Calculated properties

According to r2SCAN, K2LiScI2Br4 [I4/m] ((110) in-plane biaxial strain of -1.5%) has a unit cell dimension c of 11.72 angstrom, a volumetric mass density of 3.692 g/cm^3, a mean nearest-neighbour (NN) spacing of 2.866 angstrom, a smallest first-neighbour distance of lithium of 2.676 angstrom, a longest Li–neighbour distance in the first coordination sphere of 2.956 angstrom and a strain perpendicular to the (110) plane of 1.388 %.

According to LDA, LaTeF [P-6m2] has a harmonic average of the effective mass of holes over crystal directions of 0.284 m0, an arithmetic mean of the Voigt and Reuss shear moduli of 44.30 GPa, a Young's modulus (Voigt–Reuss–Hill average) of 112.9 GPa, a stiffness matrix element C11 of 151.1 GPa and a stiffness matrix element C12 of 72.92 GPa.

According to LDA, Zn4CuGaAs [P4/mmm] (remark: doubtful: it includes the strain energy of another functional's geometry) has an E_f of 0.09 eV per atom.

According to PET-MAD-S 1.6 (machine-learned potential), ordered Mg0.5Zn0.5Se [Pmc2_1] has a lowest zone-centre optic mode frequency (negative when imaginary) of 52.27 cm^-1, a mean phonon thermal conductivity κ_ph at a temperature of 300 K of 13.72 W/(m K) and a Tr(κ_L)/3 at 300 K with zero isotopic mass variance of 14.57 W/(m K).

At the PBEsol level, In2Se [P-3m1] shows a lowest zone-centre optic mode frequency (negative when imaginary) of 84.91 cm^-1.

According to PBEsol, CO2 [I-4m2] has a static dielectric constant of 6.2. In experiments on CO2 (Pa-3), the static permittivity is 2.12 (polycrystal, 96% dense, time-domain reflectometry).

At the PBEsol level, SrBi2Sc2O7 [R32] shows an average volume per atom of 18.5 Å³ per atom.

According to LC-ωPBE, SrZnO2 [R-3m] ((0001) in-plane biaxial strain of +2.4%) has a calculated E_g of 9.11 eV. In the lab, SrZnO2 (Pnma) shows a band gap of 3.95 eV (nanostructure, optical absorption edge).

According to LDA, half-Heusler NbIrSn (remark: doubtful: it includes the strain energy of another functional's geometry) has an E_f of -0.48 eV per atom.

According to r2SCAN, BaTaN3 [Cmcm] has an average volume per atom of 17.8 Å³ per atom.

According to B3LYP, K2ZnGeCl6 [R3] ((10-10) in-plane biaxial strain of +1.5%) has a calculated E_g^dir of 5.259 eV, a total energy per atom referenced to zero strain of 0.535 meV/atom and a mean biaxial stress (tension positive) of 0.162 GPa.

At the HISS+SOC level, MgCu2Se2 [P-3m1] (remark: without LO-TO splitting) shows a highest-frequency Γ mode without LO–TO splitting of 244 cm^-1.

According to PET-OMat-S (machine-learned potential), WIr2Ga [P4/mmm] (remark: without LO-TO splitting) has a highest-frequency Γ mode without LO–TO splitting of 228 cm^-1.

According to HSE06, BaRu2Cd [R-3m] has an average volume per atom of 26.0 Å³ per atom.

At the MACE-MPA-0 (machine-learned potential) level, Zn4Ag4Ge [I4/mmm] shows an arithmetic mean of the Voigt and Reuss shear moduli of 15.94 GPa, a Young's modulus (Voigt–Reuss–Hill average) of 44.60 GPa, a stiffness matrix element C11 of 101.2 GPa, a stiffness matrix element C12 of 56.41 GPa, a stiffness matrix element C13 of 63.62 GPa and a stiffness matrix element C33 of 91.52 GPa.

According to DD-RSH-CAM, NaS [P-6m2] has a calculated E_g of 2.97 eV.

At the HSE06 level, NiAuSn [I4/mmm] (ε_[100] = -0.75%, uniaxial) shows a calculated E_g of 0.00 eV.

According to PBEsol, ordered Zn0.5Mg0.5 [R-3m] has a lowest zone-centre optic mode frequency (negative when imaginary) of 76.80 cm^-1.

According to PBEsol, Y2VPO8 [I-4m2] (remark: doubtful) has a harmonic average of the effective mass of holes over crystal directions of 4.392 m0.

At the MACE-MPA-0 (machine-learned potential) level, 8H-ZnS [P63mc] (remark: without LO-TO splitting) shows a highest-frequency Γ mode without LO–TO splitting of 315 cm^-1. In the lab, ZnS (F-43m) shows a highest zone-centre phonon of 277.5 cm⁻¹ (16 K, Raman scattering).

At the WC level, CsOsF6 [R-3m] shows an average volume per atom of 18.9 Å³ per atom.

According to HSE06, ScNiBi [F-43m] (fixed YNiBi cell) has a calculated E_g^dir of 0.924 eV and a largest atomic spin magnetic moment of 0.000 μ_B.

According to PET-OMat-S (machine-learned potential), Mg2Pd [P-3m1] has a bulk modulus of 63 GPa.

At the HSE06 level, FeCo3Ga4 [P4/mmm] (remark: doubtful: the cell isn't fully relaxed) shows a D(E) averaged from about 0.2 eV below to about 0.2 eV above E_F of 0.310 states/eV per atom, a spin polarization ratio near the Fermi energy of -28.82 % and a largest atomic spin magnetic moment of 3.115 μ_B.

According to optB88-vdW, NbPtCu [P-6m2] has an E_f of -0.39 eV per atom.

At the LDA+SOC level, C3IN [P2_1/m] (under 1.5 GPa pressure) shows an average volume per atom of 17.1 Å³ per atom.

According to HSE06, NaLiSeO4 [I-4] has an average volume per atom of 15.0 Å³ per atom.

According to PBEsol, Ca2HfZrGe2O10 [P-1] (remark: doubtful: the cell's symmetry or starting geometry may have kept it from a lower structure) has a static dielectric constant of 26.7.

At the PBEsol level, NaY2AgSe4 [P2/m] shows a calculated E_g^dir of 1.798 eV.

According to PBEsol, ordered SnSe0.5Te0.5 [R-3m] has a calculated E_g of 0.00 eV.

According to PBEsol, W4Cu [I4/mmm] has a resistivity ρ at 300 K of 73.6 μΩ-cm.

At the r2SCAN level, ZrNbMn2 [P4/mmm] shows an E_f of 0.06 eV per atom.